DFT (PBEsol) predicts that the lithium aluminum silicide LiAlSi (space group #129) (remark: doubtful) has a phonon-limited resistivity at 300 K of 80.8 μΩ cm. DFT (PBEsol) predicts that hcp Y (remark: doubtful) has a phonon-limited resistivity at 300 K of 49.7 μΩ cm. As measured, it has a resistivity of 57 μΩ cm (hcp, 293 K). r2SCAN meta-GGA predicts that body-centered cubic Ba (+2.4% uniaxial strain along [111]) has a phonon-limited resistivity at 300 K of 25.3 μΩ cm. As measured, unstrained Ba (Im-3m) has a resistivity of 36 μΩ cm (293 K). r2SCAN meta-GGA predicts that AuCu3-type In$_{3}$Y (space group #221) (at 6 GPa) has a phonon-limited resistivity at 300 K of 10.7 μΩ cm. Experimentally, In3Y (Pm-3m) at ambient pressure has a resistivity of 8 μΩ cm (single crystal, 295 K, four-wire resistance). DFT (PBEsol) gives 211 MAX phase AlNb$_{2}$C (at 2 GPa) a phonon-limited resistivity at 300 K of 15.5 μΩ cm. In the lab, AlNb2C (P63/mmc) at ambient pressure shows a resistivity of 29 μΩ cm (300 K). DFT (PBEsol) gives fcc K a phonon-limited resistivity at 300 K of 5.2 μΩ cm. Experimentally, K (Im-3m) has a resistivity of 7.39 μΩ cm (polycrystal, 298 K). r2SCAN meta-GGA gives HfTaCN (space group P3m1) a phonon-limited resistivity at 300 K of 28.9 μΩ cm. DFT (PBEsol) predicts that the palladium telluride PdTe$_{2}$ (space group #164) (-1.5% uniaxial strain along [11-20]) has a phonon-limited resistivity at 300 K of 17.8 μΩ cm. In the lab, unstrained PdTe2 (P-3m1) shows a resistivity of 23 μΩ cm (single crystal, 295 K, electrical transport).